compound & space group & experimental value & theory & result \\
\hline
Ba4Mo6O19 & I23 & - & r2SCAN & fully quasi-harmonic mean linear thermal expansivity at room temperature computed with r2SCAN 5.9 10⁻⁶/K; fraction of the positive contribution to thermal expansion canceled by modes with negative Grüneisen parameters at room temperature (r2SCAN) 1 %; high-temperature αV·BT (r2SCAN estimate) 2.49 MPa/K \\
CuZr & P4/nmm & CuZr (amorphous): linear thermal expansion coefficient = 8.2 10⁻⁶/K (298 K, thermoelastic internal friction peak) & r2SCAN & fully quasi-harmonic mean linear thermal expansivity at room temperature computed with r2SCAN 10.4 10⁻⁶/K; fraction of the positive contribution to thermal expansion canceled by modes with negative Grüneisen parameters at room temperature (r2SCAN) 0.00 %; thermal stress coefficient on Si (CTE from r2SCAN) 1.40 MPa/K \\
AlNi2Mg & Fm-3m & - & r2SCAN & fully quasi-harmonic mean linear thermal expansivity at room temperature computed with r2SCAN 14.1 10⁻⁶/K; fraction of the positive contribution to thermal expansion canceled by modes with negative Grüneisen parameters at room temperature (r2SCAN) 0.00 % \\
Ag2NdGe2 & I4/mmm & - & r2SCAN & fully quasi-harmonic mean linear thermal expansivity at room temperature computed with r2SCAN 17.8 10⁻⁶/K; fraction of the positive contribution to thermal expansion canceled by modes with negative Grüneisen parameters at room temperature (r2SCAN) 0.00 %; E·⟨αL⟩² (⟨αL⟩ from r2SCAN at room temperature) 31.2 J/(m³ K²) \\
PtTiO4 & I41md & - & r2SCAN & fully quasi-harmonic mean linear thermal expansivity at room temperature computed with r2SCAN 3.9 10⁻⁶/K; fraction of the positive contribution to thermal expansion canceled by modes with negative Grüneisen parameters at room temperature (r2SCAN) 1 %; lattice heat conductivity over linear thermal expansivity (λ_lat/α) at room temperature with the r2SCAN functional 3.84 MW/m \\
ZrW2N4 & Cc & - & r2SCAN & fully quasi-harmonic mean linear thermal expansivity at room temperature computed with r2SCAN 3.7 10⁻⁶/K; fraction of the positive contribution to thermal expansion canceled by modes with negative Grüneisen parameters at room temperature (r2SCAN) 0.00 %; lattice heat conductivity over linear thermal expansivity (λ_lat/α) at room temperature with the r2SCAN functional 7.18 MW/m \\
B3O3N & R32 & - & r2SCAN & fully quasi-harmonic mean linear thermal expansivity at room temperature computed with r2SCAN 9.8 10⁻⁶/K; fraction of the positive contribution to thermal expansion canceled by modes with negative Grüneisen parameters at room temperature (r2SCAN) 8 % \\
NiS & Fm-3m & NiS (R3m): linear thermal expansion coefficient = 14.5 10⁻⁶/K (295 K) & r2SCAN & fully quasi-harmonic mean linear thermal expansivity at room temperature computed with r2SCAN 8.1 10⁻⁶/K; fraction of the positive contribution to thermal expansion canceled by modes with negative Grüneisen parameters at room temperature (r2SCAN) 13 %; high-temperature αV·BT (r2SCAN estimate) 1.06 MPa/K \\
Be2SiO4 & R-3 & linear thermal expansion coefficient = 6.4 10⁻⁶/K (phenacite) & r2SCAN & fully quasi-harmonic mean linear thermal expansivity at room temperature computed with r2SCAN 3.1 10⁻⁶/K; fraction of the positive contribution to thermal expansion canceled by modes with negative Grüneisen parameters at room temperature (r2SCAN) 4 % \\
Al4InN5 & I-4 & - & r²SCAN+rVV10 & fully quasi-harmonic mean linear thermal expansivity at room temperature computed with r2SCAN 3.2 10⁻⁶/K; percentage of the positive CTE contribution offset by negative-Grüneisen modes at room temperature (r2SCAN+vdW) 0.00 %; thermoelastic relaxation strength at room temperature (dispersion-corrected r2SCAN) 2.30 parts per thousand \\
AlIr3Y2 & R-3m & - & r2SCAN & fully quasi-harmonic mean linear thermal expansivity at room temperature computed with r2SCAN 9.4 10⁻⁶/K; fraction of the positive contribution to thermal expansion canceled by modes with negative Grüneisen parameters at room temperature (r2SCAN) 0.00 %; thermal stress coefficient on Si (CTE from r2SCAN) 1.71 MPa/K \\
Sc6Fe16Ga7 & Fm-3m & - & r2SCAN & fully quasi-harmonic mean linear thermal expansivity at room temperature computed with r2SCAN 9.6 10⁻⁶/K; fraction of the positive contribution to thermal expansion canceled by modes with negative Grüneisen parameters at room temperature (r2SCAN) 7 %; high-temperature αV·BT (r2SCAN estimate) 3.21 MPa/K \\
AlSb & F-43m & linear thermal expansion coefficient = 3.7 10⁻⁶/K (zincblende, 300 K) & r²SCAN+rVV10 & fully quasi-harmonic mean linear thermal expansivity at room temperature computed with r2SCAN 4.4 10⁻⁶/K; percentage of the positive CTE contribution offset by negative-Grüneisen modes at room temperature (r2SCAN+vdW) 29 % \\
AlNbZr2 & Cmcm & - & r2SCAN & fully quasi-harmonic mean linear thermal expansivity at room temperature computed with r2SCAN 8.4 10⁻⁶/K; fraction of the positive contribution to thermal expansion canceled by modes with negative Grüneisen parameters at room temperature (r2SCAN) 0.00 %; mean linear CTE (300–1000 K) mismatch with 8 × 10⁻⁶/K (r2SCAN) 0.8 10⁻⁶/K \\
BeTe & F-43m & linear thermal expansion coefficient = 7.66 10⁻⁶/K (zinc blende, 300 K) & r2SCAN & fully quasi-harmonic mean linear thermal expansivity at room temperature computed with r2SCAN 8.6 10⁻⁶/K; fraction of the positive contribution to thermal expansion canceled by modes with negative Grüneisen parameters at room temperature (r2SCAN) 0.00 % \\
MgNb2O4 & Pnnm & - & r2SCAN & fully quasi-harmonic mean linear thermal expansivity at room temperature computed with r2SCAN 6.7 10⁻⁶/K; fraction of the positive contribution to thermal expansion canceled by modes with negative Grüneisen parameters at room temperature (r2SCAN) 0.00 %; lattice heat conductivity over linear thermal expansivity (λ_lat/α) at room temperature with the r2SCAN functional 4.52 MW/m \\
Cu3Au-type SnNi3 & - & - & r2SCAN & fully quasi-harmonic mean linear thermal expansivity at room temperature computed with r2SCAN 12.9 10⁻⁶/K; fraction of the positive contribution to thermal expansion canceled by modes with negative Grüneisen parameters at room temperature (r2SCAN) 0.00 % \\
NbO2 & P2_1/c & - & r2SCAN & fully quasi-harmonic mean linear thermal expansivity at room temperature computed with r2SCAN 3.5 10⁻⁶/K; fraction of the positive contribution to thermal expansion canceled by modes with negative Grüneisen parameters at room temperature (r2SCAN) 13 %; lattice heat conductivity over linear thermal expansivity (λ_lat/α) at room temperature with the r2SCAN functional 2.65 MW/m \\
CaPt3O6 & Cmmm & - & r2SCAN & fully quasi-harmonic mean linear thermal expansivity at room temperature computed with r2SCAN 5.3 10⁻⁶/K; fraction of the positive contribution to thermal expansion canceled by modes with negative Grüneisen parameters at room temperature (r2SCAN) 2 %; lattice heat conductivity over linear thermal expansivity (λ_lat/α) at room temperature with the r2SCAN functional 8.23 MW/m \\
ScAuO2 & R-3m & - & r2SCAN & fully quasi-harmonic mean linear thermal expansivity at room temperature computed with r2SCAN 5.8 10⁻⁶/K; fraction of the positive contribution to thermal expansion canceled by modes with negative Grüneisen parameters at room temperature (r2SCAN) 12 %; lattice heat conductivity over linear thermal expansivity (λ_lat/α) at room temperature with the r2SCAN functional 3.15 MW/m \\
TaCoO4 & P-42_1m & - & r2SCAN & fully quasi-harmonic mean linear thermal expansivity at room temperature computed with r2SCAN 4.2 10⁻⁶/K; fraction of the positive contribution to thermal expansion canceled by modes with negative Grüneisen parameters at room temperature (r2SCAN) 4 %; lattice heat conductivity over linear thermal expansivity (λ_lat/α) at room temperature with the r2SCAN functional 4.44 MW/m \\
ScSbO4 & Cmmm & - & r2SCAN & fully quasi-harmonic mean linear thermal expansivity at room temperature computed with r2SCAN 4.2 10⁻⁶/K; fraction of the positive contribution to thermal expansion canceled by modes with negative Grüneisen parameters at room temperature (r2SCAN) 11 % \\
PrBO3 & Pnma & - & r2SCAN & fully quasi-harmonic mean linear thermal expansivity at room temperature computed with r2SCAN 12.4 10⁻⁶/K; fraction of the positive contribution to thermal expansion canceled by modes with negative Grüneisen parameters at room temperature (r2SCAN) 0.00 %; lowest linear thermal expansion coefficient in any direction at room temperature (r2SCAN) 7.5 10⁻⁶/K; largest principal thermal expansion coefficient at room temperature calculated with r2SCAN 18.7 10⁻⁶/K \\
Zn3BeSi2O8 & R3 & - & r2SCAN & fully quasi-harmonic mean linear thermal expansivity at room temperature computed with r2SCAN 1.9 10⁻⁶/K; fraction of the positive contribution to thermal expansion canceled by modes with negative Grüneisen parameters at room temperature (r2SCAN) 39 %; lowest linear thermal expansion coefficient in any direction at room temperature (r2SCAN) 1.1 10⁻⁶/K; largest principal thermal expansion coefficient at room temperature calculated with r2SCAN 3.5 10⁻⁶/K \\